V2PtCaO8 (P-3m1) by r²SCAN -> shortest V–O bond length 1.62 Å, shortest Pt–O bond length 1.97 Å, shortest Ca–O bond length 2.44 Å
Pu3YNa4S8 (R-3m) by r²SCAN -> average atomic basin volume of sodium from Bader analysis 9.5 Å³, average atomic basin volume of yttrium from Bader analysis 14.6 Å³, average atomic basin volume of plutonium from Bader analysis 20.4 Å³, average atomic basin volume of sulfur from Bader analysis 32.9 Å³
Mn3KCs2F12 (C2/c) by r2SCAN+U -> ratio of bulk modulus to shear modulus 1.74, longitudinal acoustic velocity 3.80 km/s, transverse elastic wave velocity vt 2.17 km/s, Debye-averaged speed of sound 2.41 km/s, TD 281 K, minimal lattice thermal conductivity (k_min) 0.69 W/m-K
Na2U2HfSe6 (C2/m) by r2SCAN+rVV10 -> mean atomic volume 27 Å3/atom
Ga2ZnNi (Cmcm) by r²SCAN -> number of electrons in occupied 3d states per Ni atom 8.9, Ni 3d-band center vs. EF (occupied states) -2.22 eV, number of electrons in occupied 3d states per Zn atom 10, Zn 3d-band center vs. EF (occupied states) -7.57 eV, number of electrons in occupied 4s states per Ga atom 1.2, Ga 4s-band center vs. EF (occupied states) -6.69 eV
La2Mg2Al15 (R-3m) by r²SCAN -> unscreened Drude plasma energy 4.96 eV, minimum unscreened plasma energy over polarizations 4.49 eV, lowest plasmon frequency 13.91 eV, plasmonic figure of merit −ε′/ε″ at 633 nm 0.90, solar absorptance of an opaque sample 21 %, visible light transmission (VLT) through a 10 nm film 12 %
C13H16I2N4O (P-1) by r2SCAN+rVV10 -> mean net atomic charge of C from Bader analysis 0.42 e, mean net atomic charge of H from Bader analysis 0.16 e, mean net atomic charge of O from Bader analysis -1.24 e, mean net atomic charge of N from Bader analysis -1.34 e, mean net atomic charge of I from Bader analysis -0.69 e
GaCrRu2 (Fm-3m) by r²SCAN -> Ru-4d N(EF) per eV per Ru atom 1.30, Cr-3d N(EF) per eV per Cr atom 2.71, Ga-4s N(EF) per eV per Ga atom 0.066, Ga-4p N(EF) per eV per Ga atom 0.37
Ca2YMoO6 (C2/m) by r2SCAN+U -> conduction-band effective mass 3° off the bc-plane normal 0.94 m_e, b-axis electron effective mass 1.5 m_e, effective electron mass at 3° to the c direction 1.6 m_e
K2Ni(SeO4)2·6H2O (P21/c) by HSE -> largest magnitude of the magnetisation integrated over one Ni-centred atomic sphere 1.74 μ_B
InV8Hf3 (R3m) by r²SCAN (remark: metallic, and in good metals electrons carry most of the heat) -> ratio of bulk modulus to shear modulus 2.35, longitudinal acoustic velocity 4.46 km/s, transverse elastic wave velocity vt 2.32 km/s, Debye-averaged speed of sound 2.60 km/s, TD 303 K, minimal lattice thermal conductivity (k_min) 0.78 W/m-K
BaNp2N4 (Fd-3m) by r²SCAN -> mean net atomic charge of Ba from Bader analysis 1.43 e, mean net atomic charge of Np from Bader analysis 2.22 e, mean net atomic charge of N from Bader analysis -1.47 e
Bi-V by r2SCAN+rVV10 -> density of states at the Fermi level with spin-orbit coupling 0.64 per eV per atom
NbMo (Imma) by r²SCAN -> Nb-site Vzz -1.56 ×10²¹ V/m², η of the EFG at Nb 0.04, magnitude of the Nb quadrupole coupling constant 12.1 MHz, highest Nb NQR frequency 2.01 MHz, Mo-site Vzz 1.53 ×10²¹ V/m², η of the EFG at Mo 0.15
CeOCl (P4/nmm) by r2SCAN+U -> effective density of states in the valence band at 300 K 4.9e+20 per cm³, separation of the two highest valence bands in the VBM spin channel 0.03 eV, depth of the opposite-spin valence-band top below the VBM 2.80 eV
PdNiNb2 (P4/mmm) by r²SCAN -> hyperbolic bandwidth 0.00 eV, mean imaginary part of the interband dielectric function from 800 to 2500 nm 50
AgLaBaO3 (P21/m) by r²SCAN -> hull distance 47 meV atom⁻¹, atomisation energy per atom 5.40 eV atom⁻¹, mass per unit volume 5.85 g/cm3
Ni3Te2 (C2/m) by r2SCAN+rVV10 -> mean atomic volume 18 Å3/atom [observed: Ni3Te2 (P21/m): volume = 17.41 Å³/atom (diffraction)]
SnPr3 (Pm-3m) by r²SCAN -> density of states at the Fermi level 1.24 per eV per atom
TiSrTeO6 (P-31c) by r²SCAN -> mean atomic volume 14 Å3/atom
Mn2FeSn (Imm2) by r²SCAN -> bulk modulus K 93 GPa
Ru2NbZrSi2 (Pm) by r²SCAN -> ωp 3.16 eV, RMS Fermi velocity 3.27 ×10⁵ m/s, product of resistivity and mean free path 18.0 ×10⁻¹⁶ Ω m², lowest Drude plasma frequency 1.55 eV, ħω_p (max) 4.95 eV, resistivity–mean free path product along the best axis 8.10 ×10⁻¹⁶ Ω m²
ZnPt3Sr4 (Pmm2) by r²SCAN (remark: metallic, and in good metals electrons carry most of the heat) -> ratio of bulk modulus to shear modulus 2.10, longitudinal acoustic velocity 3.14 km/s, transverse elastic wave velocity vt 1.70 km/s, Debye-averaged speed of sound 1.89 km/s, TD 187 K, minimal lattice thermal conductivity (k_min) 0.40 W/m-K
EuNpO4(OH)·H2O (P-1) by r²SCAN -> average atomic basin volume of europium from Bader analysis 15.2 Å³, average atomic basin volume of neptunium from Bader analysis 14.6 Å³, average atomic basin volume of oxygen from Bader analysis 15.2 Å³, average atomic basin volume of hydrogen from Bader analysis 1.8 Å³
RhGeTe (P21/c) by r²SCAN -> Te-site Vzz -5.47 ×10²¹ V/m², η of the EFG at Te 0.77
Mg3Pd2Al7 (R-3m) by r²SCAN -> mean atomic volume 17 Å3/atom
Pd6Sb2As (P-62m) by r²SCAN -> absorptive part of the interband relative permittivity at 0.5 eV 51, absorptive part of the interband relative permittivity at 0.75 eV 29, absorptive part of the interband relative permittivity at 1 eV 23, absorptive part of the interband relative permittivity at 1.25 eV 19, absorptive part of the interband relative permittivity at 1.5 eV 20, absorptive part of the interband relative permittivity at 2 eV 18
K2SiO2(OH)2·5H2O (P21) by r2SCAN+rVV10 -> formation enthalpy -1.5 eV atom⁻¹
ZrSi (Pnma) by r²SCAN -> mean imaginary part of the interband dielectric function from 800 to 2500 nm 40
GaNi4Mn3 (I4/mmm) by r²SCAN -> formation enthalpy -0.3 eV atom⁻¹
Bi4SnIn4 (I4/m) by r2SCAN+rVV10 -> mean net atomic charge of In from Bader analysis 0.16 e, mean net atomic charge of Sn from Bader analysis -0.08 e, mean net atomic charge of Bi from Bader analysis -0.14 e
PbZnSe2O8 (R-3) by r²SCAN -> formation enthalpy -1.0 eV atom⁻¹